First-principles data

phenakite-type Li2MoO4 by GGA-PBEsol (remark: of the electrons alone, at long wavelengths) → refractive index n 1.70, birefringence δ 0.00317
rock-salt SrTe (space group Fm-3m) by B3LYP → calculated bandgap 3.1 eV [experimental value: smallest direct gap = 3.6 eV (optical spectroscopy)]
cubic ZrO2 by RPBE → calculated E_g (direct) 3.75 eV [experimental value: ZrO2 (monoclinic, P21/c): smallest direct gap = 5.3 eV (electron energy loss spectroscopy)]
CaCu5-type LaNi5 (space group P6/mmm) by BLYP → mean atomic volume 15 Å^3/atom [experimental value: volume = 14.42 Å³/atom (diffraction)]
Ta4AlC3 (space group P63/mmc) by B3LYP → mean atomic volume 13 Å^3/atom [experimental value: volume = 12.64 Å³/atom (293 K, diffraction)]
cubanite (CuFe2S3) (space group Pnma) by HSEsol → calculated E_g (direct) 1.96 eV
NaBa2Cu3S5 (space group C2/m) by GGA-PBEsol → heat of formation -1.1 eV/atom
TmPO4 (space group I41/amd) by HSE06+D3 (remark: 4f levels left out) → calculated E_g (direct) 8.30 eV
wolframite-type MgWO4 by optB86b-vdW → calculated bandgap 3.3 eV [experimental value: band gap = 4.95 eV (77 K, excitation threshold of thermally stimulated luminescence)]
alpha-Li2IrO3 by optB88-vdW (remark: the same as without the splitting, since it is a metal in optB88-vdW) → NAC-corrected ω_max at Γ 586 cm^-1
CaMgSi2O6 diopside by vdW-DF3-opt2 → mean atomic volume 11 Å^3/atom [experimental value: volume = 10.98 Å³/atom (diffraction)]
orthorhombic CaCl2 (space group Pnnm) by HSE06+D3 → calculated bandgap 7.0 eV [experimental value: band gap = 10.5 eV (single crystal, XPS and quantum yield)]
ZnSb2O6 (space group P42/mnm), on the r2SCAN structure by r²SCANh → calculated E_g (direct) 2.56 eV [experimental value: band gap = 3.31 eV (single crystal, 295 K, UV-vis absorption edge)]
Heusler Co2MnSi by MS2 → heat of formation -0.5 eV/atom [experimental value: formation enthalpy = -0.4394 eV/atom (powder, 298 K, high-temperature direct synthesis calorimetry)]
carlinite (Tl2S) by GGA-PBE → mean atomic volume 33 Å^3/atom [experimental value: volume = 28.91 Å³/atom (diffraction)]
SrFe12O19 (space group P63/mmc) by LAK → magnetization M 0.6 μB per atom [experimental value: saturation moment per atom = 0.616 μB (M-type, magnetoplumbite, single crystal, 0 K)]
sphalerite ZnTe by PBE+D3 → calculated bandgap 1.3 eV [experimental value: band gap = 2.39 eV (2 K)]
bismuthinite (Bi2S3) (space group Pnma) by rev-vdW-DF2 → isotropic modulus of rigidity 19.3 GPa, isotropic Young's modulus 49.3 GPa, Poisson's ratio (polycrystalline average) 0.277, C11 46.2 GPa, C12 23.8 GPa, C13 20.3 GPa [experimental value: Young's modulus = 41.5 GPa]
orthorhombic perovskite SmFeO3 by r²SCAN0 (remark: 4f moments left out) → Fe spin moment 4.05 μB [experimental value: ordered moment = 3.692 μB (single crystal, for Fe, single-crystal neutron diffraction at 300 K)]
HoMnO3 (space group P63cm) by r²SCANh → heat of formation -3.1 eV/atom
defect chalcopyrite CdIn2Te4, after r2SCAN+rVV10 structural relaxation by LC-ωPBE → calculated bandgap 5.9 eV [experimental value: band gap = 1.27 eV (optical absorption)]
zinc-blende AlP (space group F-43m) by BLYP → B_0 75 GPa [experimental value: bulk modulus = 95 GPa]
cubic SrF2 by r²SCAN+rVV10 → B_0 78 GPa [experimental value: bulk modulus = 70 GPa (cubic, polycrystal, 293 K)]
B33 HfPt by B3LYP → heat of formation -1.3 eV/atom [experimental value: formation enthalpy = -226 kJ/mol (experimental value quoted from Gachon et al.)]
hcp Tm by revPBE → B_0 43 GPa [experimental value: bulk modulus = 44.5 GPa (CRC handbook value)]
Fe2GeO4 (space group Fd-3m) by r²SCAN+rVV10 → heat of formation -1.6 eV/atom
calcite-type VBO3 by vdW-DF2 → mean atomic volume 10 Å^3/atom [experimental value: volume = 8.64 Å³/atom (diffraction)]
Zr5Pb3 (space group P63/mcm) by r²SCAN+rVV10 → heat of formation -0.4 eV/atom [experimental value: formation enthalpy = -404.8 kJ/mol (high-temperature direct synthesis calorimetry)]
B1 ZrN by PBE+D3 → B_0 264 GPa [experimental value: bulk modulus = 216 GPa (single crystal, from measured single-crystal elastic constants)]
U3Si (space group I4/mcm) by AM05 → U spin moment 0.00 μB
BaFe12O19 (space group P63/mmc) by HSEsol → calculated bandgap 2.6 eV
CeCu2Si2 (space group I4/mmm) by vdW-DF-cx → Ce spin moment 0.00 μB [experimental value: ordered moment = 0.1 μB (ThCr2Si2 type, for Ce, incommensurate spin-density-wave order, neutron diffraction)]